We ran MACE-MPA-0 (machine-learned potential) on Mg2CdZnO4 [R-3m] and found that its average volume per atom is 10.7 Å3/atom. We ran EAM (force field) on MoSi2-type Au2Al [I4/mmm] (-1% axial strain in the [001] direction) and found that its average volume per atom is 17.3 Å3/atom. Experimentally, Sr2TiO4 (I4/mmm) at ambient pressure has a volume of 13.58 Å³/atom (diffraction). When Ruddlesden-Popper strontium orthotitanate (under an applied pressure of 8 GPa) is calculated with DFT (PBEsol), the average volume per atom is 12.8 Å3/atom. When WTiS2Se2 [P3m1] (under an applied pressure of 6 GPa) is calculated with vdW-DF-cx, the average volume per atom is 17.7 Å3/atom. We ran DFT (PBE) on PbSrHfNbO6 [F-43m] and found that its average volume per atom is 13.9 Å3/atom. We ran MACE-MPA-0 (machine-learned potential) on Fe5ZnO8 [F-43m] and found that its average volume per atom is 11.5 Å3/atom. We ran PET-MAD-S 1.6 (machine-learned potential) on La2AuGe3Si3 [Amm2] (at 2 GPa) and found that its average volume per atom is 21.3 Å3/atom. When Hf2V [P-3m1] (under an applied pressure of 1 GPa) is calculated with PET-OMat-S (machine-learned potential), the average volume per atom is 19.5 Å3/atom. We ran PBE+D3(BJ) on W3MoSe2Te6 [Pm] (-1% equibiaxial strain in (001)) and found that its average volume per atom is 23.4 Å3/atom. Experimentally, unstrained NaInS2 (R-3m) has a volume of 20.76 Å³/atom (diffraction). We ran DFT (PBE) on NaInS2 [R-3m] (-1.2% equibiaxial strain in (0001)) and found that its average volume per atom is 21.2 Å3/atom. We ran DFT (PBEsol) on Ba2LaTaO6 [C2/m] (+1% equibiaxial strain in (001)) and found that its average volume per atom is 16.1 Å3/atom. We ran EAM (force field) on NiAl2 [C2/m] (-0.75% equibiaxial strain in (001)) and found that its average volume per atom is 12.9 Å3/atom.